Computed values

Measurements on NiS (R3m) find a volume of 13.96 Å³/atom (diffraction). beta-nickel sulphide was studied in r²SCAN+rVV10, where its V/N equals 13.6 Å³ per atom.
Within r²SCAN, Sr₂Mg₃O₅ [C2/m] is found to have a V/N of 12.8 Å³ per atom.
Within r²SCAN, Ga₂IrO₆ [P2₁2₁2] is found to have a V/N of 10.2 Å³ per atom.
ordered K₀.₅Na₀.₅AgNO₃F [Imm2] was studied in r²SCAN, where its V/N equals 13.9 Å³ per atom.
Within r²SCAN, Nb₆NiAl [Pm3̄] is found to have a V/N of 16.9 Å³ per atom.
Within r²SCAN+rVV10, TaCO₄ [P2₁/c] is found to have a V/N of 12.8 Å³ per atom.
Within r²SCAN+rVV10, Co₂Sc₂Se₅ [C2/m] is found to have a V/N of 20.8 Å³ per atom.
Within r²SCAN+rVV10, BiIrO₃ [P3m1] (NM calculation) is found to have a V/N of 13.2 Å³ per atom.
CoNiB [Fmmm] was studied in r²SCAN, where its V/N equals 8.6 Å³ per atom.
Within r²SCAN+rVV10, LaBiRuO₅ [Imm2] is found to have a V/N of 14.0 Å³ per atom.
Within r²SCAN, Be₂SiON₂ [P6₃mc] is found to have a V/N of 7.9 Å³ per atom.
As measured, V2C (Pbcn) has a volume of 10.99 Å³/atom (diffraction). Within r²SCAN, zeta-Fe2N-type vanadium hemicarbide is found to have a V/N of 10.8 Å³ per atom.
Within r²SCAN+rVV10, Mg2CrBi [Pmma] is found to have a V/N of 21.7 Å³ per atom.
KYbZnTa2N5 [Cc] was studied in HSE06, where its V/N equals 15.7 Å³ per atom.
Mg₂IrO₄ [I4/mmm] was studied in r²SCAN, where its V/N equals 10.3 Å³ per atom.
Within r²SCAN, Mn₃PtS₆ [C2/m] is found to have a V/N of 18.8 Å³ per atom.
ZrNb₂CrFe₄ [R3m] was studied in r²SCAN, where its V/N equals 14.4 Å³ per atom.
Within r²SCAN, Ca₄Nd₄Cu₃Al₂O₁₆ [I4/mmm] is found to have a V/N of 12.4 Å³ per atom.
Within r²SCAN+rVV10, AgBi₂Te₄ [P1] is found to have a V/N of 31.6 Å³ per atom.
LiFeSe₂ [Pna2₁] was studied in r²SCAN+rVV10, where its V/N equals 22.8 Å³ per atom.
Within r²SCAN, Y₃NiHfN₅ [C2/m] is found to have a V/N of 12.7 Å³ per atom.
K2Ba2SCl4 [Pmm2] was studied in r²SCAN, where its V/N equals 31.8 Å³ per atom.
Within r²SCAN, Hf₂TiN₄ [Pnma] is found to have a V/N of 11.0 Å³ per atom.
Within r²SCAN, Mo₄C [P2₁/c] is found to have a V/N of 13.9 Å³ per atom.
Within r²SCAN, Sn3Ge2 [P-1] is found to have a V/N of 30.1 Å³ per atom.
WP₂Se₇ [P2₁] was studied in r²SCAN+rVV10, where its V/N equals 27.7 Å³ per atom.
Ni₂CuSi₂ [R3̄m] was studied in r²SCAN, where its V/N equals 11.2 Å³ per atom.
Within r²SCAN+U, PbCu₂O₃ [C2/c] is found to have a V/N of 13.6 Å³ per atom.
Experimentally, TeO2 (Pbca) has a volume of 15.36 Å³/atom (diffraction). β-TeO2 [Pbca] (no spin) was studied in r²SCAN+rVV10, where its V/N equals 15.2 Å³ per atom.
Within r²SCAN, NaLaRu₄As₄ [Cmmm] is found to have a V/N of 18.6 Å³ per atom.
Ba4Sr2Ir3Ta3O18 [P-3m1] was studied in r²SCAN, where its V/N equals 13.2 Å³ per atom.
Within r²SCAN+rVV10, RhZrSbSe₅ [Pm] is found to have a V/N of 23.0 Å³ per atom.